First-principles data

Calculations on Ga at the Zn position in CsCl-type ZnZr (1 out of 16) with DFT (PBEsol) yield a density of states within about 0.4 eV of the Fermi level of 0.538 states/eV per atom. With N12-SX, we obtain for the (110) surface of CsAlSe2 [Ama2] (13.8 Å film) an electron affinity of 2.05 eV. In experiments on undoped GaSe (R3m), the band gap is 2.01 eV (295 K, photoluminescence peak). With DFT-LDA, we obtain for Fe at the Se position (site 2 of 2) in γ-gallium selenide (1 out of 14) (remark: doubtful) a calculated widest gap near the Fermi level of 0.210 eV. Calculations on Hg at the Zn position in orthorhombic GaNiZnO4 [Imma, No. 74] (1 out of 4) with r2SCAN meta-GGA yield a density of states within about 0.4 eV of the Fermi level of 0.181 states/eV per atom, a spin polarisation near the Fermi level of 99.10 %, a net spin moment of the cell of 4 μB and a largest spin moment on one atom of 1.196 μB. With HSE06 hybrid DFT, we obtain for monoclinic Sn2SrRb2Se4 [C2/m, No. 12] a volume of 33.8 Å³/atom. With HSE06 hybrid DFT, we obtain for a (110) slab of tetragonal MgBa5 [P4/mmm, No. 123] (12.3 Å thick film) a calculated band gap of 0.00 eV. Calculations on the (110) surface of Fr2Te3 [Cmc21] (13.9 Å film) with HSE12 (remark: doubtful: it includes the strain energy of another functional's geometry) yield a surface energy of 0.10 J/m2. With r2SCAN meta-GGA, we obtain for Ir substituting for Pt (next to 6 Fe, 6 Mn, 1 Pd and 1 Pt) in Mn3Fe6Pt2Pd [Pmm2] (1 in 4) a density of states within about 0.4 eV of the Fermi level of 0.623 states/eV per atom, a spin polarisation near the Fermi level of -48.35 %, a net spin moment of the cell of 60.28 μB and a largest spin moment on one atom of 3.892 μB. With sX-LDA, we obtain for a (010) slab of orthorhombic ordered Mg0.5Zn0.5S [Pmc21, No. 26] (13.5 Å thick film) a calculated band gap of 3.40 eV. Calculations on the (100) surface of Zr2Pt2Ga [C2/c] (8.8 Å film) with HSEsol yield a work function of 4.01 eV. With PET-OMat-S (machine-learned potential), we obtain for monoclinic Cu8VNb3 [C2/m, No. 12] a bulk modulus of 155 GPa. With HSE06 hybrid DFT, we obtain for monoclinic Pb2Li2S3 [C2/m, No. 12] a mean distance from Li to its 4 nearest neighbours of 2.462 Å. With PET-MAD-S 1.6 (machine-learned potential), we obtain for cubic cesium hexafluorotitanate [Fm-3m, No. 225] a formation energy of -3.58 eV/atom. With TM, we obtain for cubic ZnCuNiZr [F-43m, No. 216] a density of states within about 0.4 eV of the Fermi level of 0.695 states/eV per atom. Calculations on Mg2Hg2Se3S [Pm] with DFT (PBEsol) yield an electron effective mass of 0.09 m_e. Calculations on a neutral Te monovacancy in tetragonal Cr2SnTe4 [I41/amd, No. 141] (28-atom cell, chemical potentials of the pure elements) with MS0 (remark: doubtful: it includes the strain energy of another functional's geometry) yield a formation energy of 1.75 eV. Calculations on a neutral F interstitial in FrAsH [C2/m] (36-atom cell) with r2SCAN meta-GGA yield a calculated widest gap near the Fermi level of 0.757 eV and a calculated gap between filled and empty levels of 0.000 eV. Calculations on TlInF3 [I4/mmm] with SevenNet-l3i5 (machine-learned potential) yield a formation energy of -2.12 eV/atom. Experimentally, bulk BaMgF4 (Cmc21) has an optical gap of 9.5 eV (absorption onset from transmission and excitation spectra). Calculations on the (010) surface of BaMgF4 [Cmcm] (7.2 Å film) with HISS+SOC yield a calculated smallest direct gap of 9.639 eV. With DFT (PBEsol), we obtain for O at the N position (next to 1 Ti and 5 Zr) in triclinic ordered Zr0.75Ti0.25N [P-1, No. 2] (1 out of 16) a density of states within about 0.4 eV of the Fermi level of 0.370 states/eV per atom. Calculations on Pd at the Li position in trigonal Bi2AcLi2K [P-3m1, No. 164] (1 out of 8) with MS-B86bl (remark: doubtful: it includes the strain energy of another functional's geometry) yield a substitution energy of 0.46 eV. Calculations on Sn at the Nb position in cubic Laves phase Cr2Nb (1 out of 8) with DFT (PBEsol) yield a density of states within about 0.4 eV of the Fermi level of 0.969 states/eV per atom. With HSE06 hybrid DFT, we obtain for a (010) slab of monoclinic AgGe2As3 [Cc, No. 9] (18.3 Å thick film) an ionization potential of 4.86 eV. With DFT (PBEsol), we obtain for a (10-10) slab of trigonal InGeO3 [P-31m, No. 162] (13.9 Å thick film) a surface energy of 1.04 J/m2. With HSE06 hybrid DFT, we obtain for FeNi4Al [C2/m] a magnetic moment of 0.94 μB/atom. Calculations on a sheet of Pt3NiO8 [R-3m] (2 layers) with HISS yield an electron effective mass of 2.55 m_e. With r2SCAN meta-GGA, we obtain for a neutral Mg vacancy (site 3 of 3) in Mg5VO6 [C2/m] (36-atom cell) a mean outward shift of the defect site's first shell of neighbours of 0.131 Å and a largest shift of a host atom of 0.164 Å. Calculations on B8 aluminum arsenide with WC yield a density of states within about 0.4 eV of the Fermi level of 0.217 states/eV per atom. With r2SCAN meta-GGA, we obtain for Cd substituting for Au in L10 AuCu [P4/mmm] (1 in 16) a substitution energy of 0.09 eV. Calculations on Li12TaBi3O16 [R3m] with HSE06 hybrid DFT yield a calculated band gap of 3.38 eV. Calculations on trigonal PdMnP [P31m, No. 157] with PBEsol+DMFT yield a largest lasting moment of a d shell in the paramagnet of 2.539 μB and a largest instantaneous moment of a d shell of 2.951 μB. With r²SCAN+D3(BJ), we obtain for Ga substituting for Sn (site 1 of 2) in ZrSnS4 [P1] (1 in 4) a substitution energy of 0.81 eV.